Calculated properties

DFT-r2SCAN run on Mg1 Tl1 (R-3m) finished: volume = 24.7 Å³ per atom; vs experiment: Mg1 Tl1 (Pm-3m): volume 23.88 Å³/atom (diffraction)
DFT-HSE06 run on Mg2 N2 Th1 (P-3m1) finished: calculated band gap = 0.00 eV
DFT-r2SCAN run on InGe2TaO8 (C2/c) finished: volume = 10.6 Å³ per atom
DFT-HSE06 run on SnClF (P4/nmm) finished: calculated least direct gap = 3.93 eV
r²SCAN+rVV10 run on Al3 Ba4 H4 Si3 (R3m) finished: density = 3.95 g/cm³, energy above competing phases = 21 meV/atom, cohesive energy = 3.68 eV/atom, states at Fermi level = 0.10 per eV per atom
DFT-PBE run on N4 Na1 Ta3 (P-3m1) finished: magnetic moment = 0.00 μB per atom
HSE06+D3 run on ThZnAsN (P63mc) finished: magnetic moment = 0.00 μB per atom
DFT-r2SCAN run on Co1 Sn1 Zr1 (Pnma) finished: density = 8.03 g/cm³, energy above competing phases = 53 meV/atom, cohesive energy = 4.97 eV/atom, states at Fermi level = 0.37 per eV per atom